{"compound": "ZrSiS", "space_group": "P4/nmm, #129", "method": "HSE06", "calculated band gap E_g [eV]": 0.00, "expt.": "band gap 0 eV (tetragonal layered, metallic, no gap)"}